At the DFT-PBEsol level, MoMnB8 (#10) shows a density of 5.064 g/cm³, a mean distance to the nearest neighbour of 1.819 Å, a lattice constant a of 4.777 Å, a lattice constant b of 2.937 Å, a lattice constant c of 5.548 Å and a β of the conventional cell of 90.11 °.

At the DFT-PBEsol level, Hg2Cd2O3Se (#123) shows a density of 9.540 g/cm³, a mean distance to the nearest neighbour of 2.282 Å, a lattice constant a of 3.664 Å, a lattice constant c of 9.763 Å and a mean distance from the Se site to its 6 nearest neighbours of 2.638 Å.

According to DFT (LDA), ScSiGeNbO8 (I-4m2) has a density of 4.827 g/cm³, a mean distance to the nearest neighbour of 1.736 Å, a lattice constant a of 6.486 Å, a lattice constant c of 5.995 Å and a mean distance from the Sc site to its 8 nearest neighbours of 2.174 Å.

At the DFT-PBEsol level, Sc5Y2N7 (#12) shows a density of 4.907 g/cm³, a mean distance to the nearest neighbour of 2.241 Å, a lattice constant a of 10.76 Å, a lattice constant b of 3.242 Å, a lattice constant c of 9.761 Å and a β of the conventional cell of 95.79 °.

According to DFT-PBE, RhCo2Al3 (P-3m1) has a density of 6.789 g/cm³, a mean distance to the nearest neighbour of 2.481 Å, a lattice constant a of 4.107 Å, a lattice constant c of 5.052 Å and a mean distance from the Co site to its 8 nearest neighbours of 2.512 Å.

Measurements on MgF2 (sellaite, P42/mnm) find a density of 3.15 g/cm³ (given as specific gravity). According to DFT-PBEsol, fluorite-type MgF2 has a density of 3.467 g/cm³, a mean distance to the nearest neighbour of 2.132 Å, a lattice constant a of 4.924 Å and a mean distance from the Mg site to its 8 nearest neighbours of 2.132 Å.

At the DFT-PBEsol level, TaGe (#194) shows a density of 9.804 g/cm³, a mean distance to the nearest neighbour of 2.528 Å, a lattice constant a of 4.429 Å, a lattice constant c of 5.056 Å and a mean distance from the Ta site to its 4 nearest neighbours of 2.543 Å.

In the lab, C (P63/mmc) shows a = 2.49, c = 4.144 Å (diffraction). In the lab, C (hexagonal, P63/mmc) shows a density of 2.25 g/cm³ (293 K). According to rev-vdW-DF2, lonsdaleite (C) (P63/mmc) has a density of 3.491 g/cm³, a mean distance to the nearest neighbour of 1.542 Å, a lattice constant a of 2.512 Å, a lattice constant c of 4.183 Å and a shortest distance from C to another atom of 1.542 Å.

According to PBE+D3(BJ), AuInBr4 (#156) has a density of 6.266 g/cm³, a mean distance to the nearest neighbour of 2.827 Å, a lattice constant a of 4.067 Å, a lattice constant c of 11.68 Å and a mean distance from the Au site to its 6 nearest neighbours of 2.771 Å.

At the DFT-r2SCAN level, ScLa2InO6 (#146) shows a density of 6.386 g/cm³, a mean distance to the nearest neighbour of 2.159 Å, a lattice constant a of 5.821 Å, a lattice constant c of 14.19 Å and a mean distance from the La site to its 6 nearest neighbours of 2.516 Å.

According to DFT-PBEsol, WS3 (#221) has a density of 4.656 g/cm³, a mean distance to the nearest neighbour of 2.320 Å, a lattice constant a of 4.640 Å and a shortest distance from W to another atom of 2.320 Å.

According to DFT-r2SCAN, Sb2Sn2O7 (#227) has a density of 6.762 g/cm³, a mean distance to the nearest neighbour of 2.116 Å, a lattice constant a of 10.52 Å and a mean distance from the Sb site to its 8 nearest neighbours of 2.489 Å.

According to DFT-PBE, HfSi2C3 (#44) has a density of 6.132 g/cm³, a mean distance to the nearest neighbour of 1.838 Å, a lattice constant a of 2.854 Å, a lattice constant b of 3.140 Å, a lattice constant c of 16.36 Å and a mean distance from the Hf site to its 2 nearest neighbours of 2.138 Å.

As measured, unstrained BaZrO3 (Pm-3m) has a density of 6.26 g/cm³ (pycnometry). At the DFT-PBE level, cubic BaZrO3 (+1.6% biaxial strain in the (110) plane) shows a density of 5.948 g/cm³, a mean distance to the nearest neighbour of 2.293 Å, a shortest distance from Zr to its first shell of neighbours of 2.120 Å, a longest distance from Zr to its first shell of neighbours of 2.148 Å and a strain normal to the (110) plane of -1.057 %.

As measured, LuPtSb (F-43m) has a = 6.468 Å (powder XRD). According to DFT-PBEsol, half-Heusler LuPtSb has a density of 12.16 g/cm³, a mean distance to the nearest neighbour of 2.794 Å, a lattice constant a of 6.452 Å and a mean distance from the Lu site to its 4 nearest neighbours of 2.794 Å.

At the DFT-r2SCAN level, SnGe6C (#156) shows a density of 5.569 g/cm³, a mean distance to the nearest neighbour of 2.301 Å, a lattice constant a of 3.896 Å, a lattice constant c of 12.85 Å and a mean distance from the C site to its 4 nearest neighbours of 2.259 Å.